{"formula": "ZrTiNb2N4", "sg": "Pmm2", "xc": "LAK", "near-Fermi-level density of states (DOS, window half-width ≈ 0.2 eV) [states/eV per atom]": 0.340}
{"formula": "Ca2LaTaO6", "sg": "R-3", "xc": "DFT (r2SCAN)", "wavenumber of the lowest-lying optical phonon at the Brillouin zone centre (negative if imaginary) [1/cm]": 117.8}
{"formula": "rhombohedral ordered In₀.₅Al₀.₅N", "sg": "R3̄m, No. 166", "case": "ε_biax = +1.2% in the (0001) plane", "xc": "DFT-PBEsol", "ΔE vs. the undeformed cell [meV/atom]": 4.344, "mean biaxial stress (tension positive) [GPa]": 5.794}
{"formula": "orthorhombic Ga₃AlAsP₃", "sg": "Pmm2, No. 25", "xc": "DFT (r2SCAN)", "maximum zone-centre phonon frequency ω_max of the modelled cell [1/cm]": 425.6}
{"formula": "MoRh", "sg": "P4/mmm", "xc": "r2SCAN+rVV10", "mean atomic volume [Å3/atom]": 14.5}
{"formula": "tetragonal Sr₂Cu₂ZnO₂S₂", "sg": "I4/mmm, No. 139", "xc": "hybrid DFT (HSE06)", "calculated bandgap energy [eV]": 2.29, "lab value": "band gap = 2.7 eV"}
{"formula": "SrMg2N2", "sg": "P-3m1", "case": "+1% biaxial strain in the (0001) plane", "xc": "DFT (r2SCAN)", "ΔE vs. the undeformed cell [meV/atom]": 1.883, "mean biaxial stress (tension positive) [GPa]": 2.191}
{"formula": "KNaCa2Cl2Br4", "sg": "Amm2", "xc": "DFT-PBEsol", "formation energy per atom [eV/atom]": -2.11}
{"formula": "ZrMnCoGe", "sg": "F-43m", "case": "+1.5% biaxial strain in the (001) plane", "xc": "DFT (r2SCAN)", "ΔE vs. the undeformed cell [meV/atom]": 6.971, "mean biaxial stress (tension positive) [GPa]": 5.403}
{"formula": "SrMn2As2", "sg": "P-3m1", "xc": "DFT (r2SCAN)", "remark": "not the ground state; doubtful: it relaxed to a cell whose proportions differ from the given one's by over 8%", "mean atomic volume [Å3/atom]": 24.2}
{"formula": "SrCa4CdSe6", "sg": "C2/m", "case": "-1.2% biaxial strain in the (010) plane", "xc": "r2SCAN+SOC", "mean atomic volume [Å3/atom]": 26.0}
{"formula": "zinc metasilicate ilmenite", "case": "under uniaxial strain of -2.25% in the [11̄00] direction, other dimensions fixed", "xc": "hybrid DFT (HSE06)", "remark": "without LO-TO splitting", "highest phonon wavenumber at q = 0 (without LO–TO splitting) [1/cm]": 827}